Calculated properties

r2SCAN+rVV10 predicts that tetragonal F4Nb (No. 139) (uniaxial strain ∥ [100]: -1%) has a lattice constant c of 7.796 Å, a mass per unit volume of 4.387 g/cm^3, a mean nearest-neighbor separation of 1.937 Å, a shortest center-to-vertex distance in the F coordination polyhedron of 1.878 Å, a longest F–neighbour distance in the first coordination sphere of 2.036 Å and a strain averaged over the two transverse directions of 0.057 %. As measured, unstrained F4Nb (I4/mmm) has a = 4.081, c = 8.162 Å (powder X-ray diffraction) and a density of 4.01 g/cm³ (powder, directly observed density).
DFT-r2SCAN gives CaZrBi2 (R-3m) (-2.4% uniaxial strain along [1-100]) a lattice constant c of 22.61 Å, a mass per unit volume of 7.665 g/cm^3, a mean nearest-neighbor separation of 3.047 Å, a shortest center-to-vertex distance in the Bi coordination polyhedron of 2.999 Å, a longest Bi–neighbour distance in the first coordination sphere of 3.203 Å and a strain averaged over the two transverse directions of 0.755 %.
r2SCAN+D3(BJ) gives monoclinic F8MgNbO2V (No. 8) (remark: doubtful: two programs disagree under rVV10) a lattice constant c of 7.590 Å and an average nearest-neighbor distance for vanadium atoms of 1.549 Å.
DFT-r2SCAN predicts that trigonal CdMg2O3 (No. 164) (under biaxial strain of +0.8% in the (10-10) plane) has a lattice constant c of 7.773 Å, a mass per unit volume of 5.427 g/cm^3, a mean nearest-neighbor separation of 2.152 Å, a shortest center-to-vertex distance in the Cd coordination polyhedron of 2.336 Å, a longest Cd–neighbour distance in the first coordination sphere of 2.345 Å and a perpendicular strain ε⊥ along the (10-10) normal of -0.514 %.